DFT results

RhNiCuGa (space group #216); HSE06; E_form -0.43 eV atom⁻¹
Ag₂Ga₂S₃Te (space group #5), +1.5% biaxial (010) strain at constant perpendicular cell length; revPBE0; calculated band gap Eg 2.55 eV
GaAlB₂N₄ (space group #38), under biaxial strain of +1.6% in the (001) plane; PBEsol+D3; calculated band gap Eg 3.00 eV
SrAu₂MgSn (space group #119); HSE06; bulk elastic modulus 63 GPa
ZnN₆ (space group #14), +1.5% [010] uniaxial strain; r²SCAN+D3(BJ); strain energy 0.187 meV atom⁻¹; uniaxial normal stress (compression negative) 0.360 GPa
Pd₄Si₃Ge (space group #6); SevenNet-0 (machine-learned potential) (remark: doubtful: it relaxed to a cell whose proportions differ from the given one's by over 8%; without LO-TO splitting); maximum zone-center phonon frequency (no LO-TO splitting) 324 cm-1
MgZn₃S₃Se (space group #38), under biaxial strain of -1% in the (001) plane; r2SCAN; atomic volume 21.0 Å3/atom
KTlI2 (space group R3m); HSE06; atomic volume 45.7 Å3/atom
GaAlBN₃ (space group #44); PBEsol; bulk elastic modulus 238 GPa
ZrAl₂Mn₃ (space group #123); HSE06; elastic constant C13 71.45 GPa; elastic constant C33 96.98 GPa; elastic constant C44 94.91 GPa; maximum local spin moment 4.219 Bohr magnetons; Poisson's ratio (Voigt–Reuss–Hill average) 0.243
Tl₂Ga₂S₃Te (space group #156); rVV10; elastic constant C33 42.03 GPa; elastic constant C44 7.19 GPa; Poisson's ratio (Voigt–Reuss–Hill average) 0.302
27R-SiC (space group R3m), +3% uniaxial strain along [1-100], other dimensions held; non-SCC DFTB (tight binding); lowest optical phonon frequency at Γ (imaginary shown as negative) 93.45 cm-1
La₃YSb₄ (space group #65); r²SCAN+rVV10 (remark: doubtful: it includes the strain energy of another functional's geometry); E_form -1.49 eV atom⁻¹
Mo₃NbN₄ (space group #139); HSE06; atomic volume 10.0 Å3/atom
Sn₂CN₄ (space group #41), +1.2% [001] uniaxial strain; DD-RSH-CAM; calculated minimum direct energy gap 3.898 eV
Ba₂IrZnN (space group #123), +2% [110] uniaxial strain, lateral dimensions fixed; r²SCAN+SOC; density of states N(E) averaged over approximately EF ± 0.2 eV 0.455 states/eV per atom; strain energy 2.159 meV atom⁻¹; uniaxial normal stress (compression negative) 1.349 GPa
La₂CoRhSi₆ (space group #38); r2SCAN; atomic volume 17.4 Å3/atom
Sc₅FePo₆ (space group #162); HSE06 (remark: not the ground state); E_form -0.85 eV atom⁻¹
LiY₂AuO₂Te₂ (space group #115); r2SCAN; effective mass of electrons 0.77 m0
SrGeTa2O8 (space group C2/m), on the lattice of SrGeV2O8; PBEsol (remark: without LO-TO splitting); maximum zone-center phonon frequency (no LO-TO splitting) 917 cm-1
BSeF (space group #160); LDA; effective mass of electrons 0.38 m0
InAlSTe (space group #6), +1% biaxial (001) strain at constant perpendicular cell length; r²SCAN0; calculated band gap Eg 2.07 eV
Li₂CdSiS₂Te₂ (space group #42); PBEsol (remark: doubtful); effective mass of electrons 0.21 m0
SrYAl₄ (space group #216), under biaxial strain of +0.5% in the (110) plane; LDA; density of states N(E) averaged over approximately EF ± 0.2 eV 0.567 states/eV per atom; strain energy 0.539 meV atom⁻¹; average in-plane stress (tensile positive) 0.776 GPa
GeSi5N8 (space group F-43m); PBEsol; atomic volume 8.5 Å3/atom
SrZnO2 (space group Cmcm), on the lattice of BaZnO2; LDA; calculated minimum direct energy gap 1.515 eV; vs expt.: SrZnO2 (Pnma): band gap 3.95 eV (nanostructure, optical absorption edge)
ScNb₂Mn₃ (space group #123); r2SCAN (remark: doubtful: the run may have ended in a false, metastable or unconverged electronic or spin state); atomic volume 15.2 Å3/atom
GaAlInB₂N₅ (space group #8), -2.4% biaxial (001) strain at constant perpendicular cell length; r2SCAN; calculated band gap Eg 2.45 eV
Hf₄GaPb (space group #97); r2SCAN; density of states N(E) averaged over approximately EF ± 0.2 eV 0.552 states/eV per atom
Au₂HgGeTe₄ (space group #121), +1% [100] uniaxial strain; HSE06; strain energy 0.302 meV atom⁻¹; uniaxial normal stress (compression negative) 0.315 GPa
AuYTe2 (space group R3m); rVV10; density of states N(E) averaged over approximately EF ± 0.2 eV 0.537 states/eV per atom; ⟨vF⟩ 1.600 10⁵ m/s
indium monobismuthide (space group #129), strained +2.25% in shear between [100] and [001]; PBEsol (remark: without LO-TO splitting); maximum zone-center phonon frequency (no LO-TO splitting) 117 cm-1